{"formula": "LiAuAl₂Se₄", "sg": "I4̄2m", "xc": "DFT-PBEsol", "electron band mass [m_0]": 0.18}
{"formula": "Ta₄Nb₇", "sg": "P1̄", "case": "under 6 GPa", "xc": "SG4", "calculated Eg [eV]": 0.00}
{"formula": "ordered YAl₁.₅Ga₀.₅N₃", "sg": "P4mm", "case": "under 5 GPa", "xc": "DFT-r2SCAN", "cell volume per atom [A^3/atom]": 10.9}
{"formula": "Nb₃GeO₆", "sg": "P6₃22", "xc": "DFT-HSE06", "calculated Eg [eV]": 0.00}
{"formula": "RbBeSb", "sg": "P6₃/mmc", "xc": "PET-OMAD-S (machine-learned potential)", "G_VRH [GPa]": 24.82, "polycrystalline Young's modulus (Hill) [GPa]": 59.06, "C11 [GPa]": 91.16, "C12 [GPa]": 18.23, "C13 [GPa]": 8.40, "C33 [GPa]": 48.90}
{"formula": "CaAuGa₆", "sg": "P4/mmm", "case": "-3% (001) biaxial strain", "xc": "DFT-r2SCAN", "cell volume per atom [A^3/atom]": 19.2}
{"formula": "inverse spinel dimagnesium titanate", "sg": "Imma", "xc": "DFT-PBEsol", "calculated Eg [eV]": 2.68}
{"formula": "W3Cu2Al4", "sg": "C2/m", "xc": "EAM (force field)", "incompressibility [GPa]": 117}
{"formula": "Nb₃Ga₂", "sg": "P4/mbm", "case": "same cell size and shape as Hf₃Ga₂", "xc": "DFT-PBEsol", "calculated Eg [eV]": 0.00}
{"formula": "C36H32O4", "sg": "P-1", "case": "at 1 GPa", "xc": "rVV10", "calculated minimum direct energy gap [eV]": 3.237}
{"formula": "diarsenic trisulfide", "sg": "P2₁/m", "xc": "DFT-HSE06", "calculated minimum direct energy gap [eV]": 1.440, "experiment": "As2S3 (phase not stated): smallest direct gap = 2.8 eV (single crystal, absorption)"}
{"formula": "ordered Ti₀.₅Hf₀.₅Mn₂", "sg": "P3̄m1", "xc": "DFT-HSE06", "mean density of states in a window of roughly ±0.4 eV centred on EF [states/eV per atom]": 0.619}
{"formula": "Li3VO4", "sg": "P2/c", "case": "-3% uniaxial strain along [010], other dimensions held", "xc": "sX-LDA", "calculated Eg [eV]": 3.78, "experiment": "unstrained Li3VO4 (Pmn21): optical gap = 3.87 eV (single crystal, UV-visible transmission edge)"}
{"formula": "TiPtAu₇", "sg": "Imm2", "xc": "DFT-r2SCAN", "lattice constant a [Å]": 3.849, "cell length b [Å]": 9.063, "c-axis lattice parameter [Å]": 8.869, "ρ [g/cm3]": 17.41, "average nearest-neighbour interatomic distance [Å]": 2.756}
{"formula": "Ru₂VO₆", "sg": "P4̄2₁m", "xc": "SevenNet-l3i5 (machine-learned potential)", "remark": "without LO-TO splitting", "highest optical phonon frequency at Γ [cm⁻¹]": 615}
{"formula": "WMo2VSe8", "sg": "P3m1", "xc": "rVV10", "remark": "without LO-TO splitting", "highest optical phonon frequency at Γ [cm⁻¹]": 329}
{"formula": "Ti₅Cr", "sg": "Cmmm", "xc": "DFT-r2SCAN", "longest Ti bond length in the first coordination shell [Å]": 3.388}
{"formula": "Nb₃W₃Ga₂", "sg": "R32", "case": "+1% (112̄0) biaxial strain", "xc": "rSCAN", "mean density of states in a window of roughly ±0.2 eV centred on EF [states/eV per atom]": 0.968}
{"formula": "ordered Hf₀.₅Ti₀.₅In₀.₅Al₀.₂₅Ga₀.₂₅", "sg": "Pmm2", "xc": "DFT-HSE06", "cell volume per atom [A^3/atom]": 18.7}
{"formula": "SnPbGe₄Si₁₀", "sg": "Amm2", "xc": "evGW@r²SCAN", "calculated minimum direct energy gap [eV]": 0.925}
{"formula": "ordered Mg₀.₄Cd₀.₆S₀.₂Se₀.₈", "sg": "Imm2", "xc": "TASK", "electron band mass [m_0]": 0.23}
{"formula": "ordered Sr₂Sn₀.₅Ge₀.₅O₄", "sg": "Cmmm", "xc": "rigid-ion Morse (force field)", "remark": "without LO-TO splitting", "highest optical phonon frequency at Γ [cm⁻¹]": 878}
{"formula": "ordered AgTaSe₂.₅S₀.₅", "sg": "Cm", "case": "+2% [010] uniaxial strain", "xc": "DFT-HSE06", "remark": "doubtful", "calculated minimum direct energy gap [eV]": 0.692}
{"formula": "Y₄Zn₂Al", "sg": "R3̄m", "xc": "AM05", "remark": "doubtful: it includes the strain energy of another functional's geometry", "E_form [eV per atom]": -0.20}
{"formula": "Ca₂HgC₃N₆", "sg": "C2/m", "case": "same cell size and shape as Cd₂HgC₃N₆", "xc": "DFT-PBEsol", "calculated Eg [eV]": 1.73}
{"formula": "ordered Ga₀.₂Al₀.₈P₀.₂Sb₀.₈", "sg": "R3m", "xc": "LAK", "calculated minimum direct energy gap [eV]": 0.718}
{"formula": "Rh2Pt7", "sg": "P-31m", "xc": "DFT-HSE06", "mean density of states in a window of roughly ±0.2 eV centred on EF [states/eV per atom]": 1.423}
{"formula": "Ti2IrRh5", "sg": "I4/mmm", "xc": "PET-OMAD-S (machine-learned potential)", "cell volume per atom [A^3/atom]": 13.8}
{"formula": "Ba2BiNbO6", "sg": "R3", "xc": "rev-vdW-DF2", "electron band mass [m_0]": 2.02}
{"formula": "Cd₂Al₂Se₃Te₂", "sg": "P3̄m1", "xc": "HSE06+D3", "cell volume per atom [A^3/atom]": 27.3}
{"formula": "Ba₂NCl", "sg": "R3̄m", "xc": "DFT-PBEsol", "cell volume per atom [A^3/atom]": 26.7}
{"formula": "CoNi₂Zn", "sg": "P4mm", "xc": "DFT-PBEsol", "magnetic moment [μB per atom]": 0.56}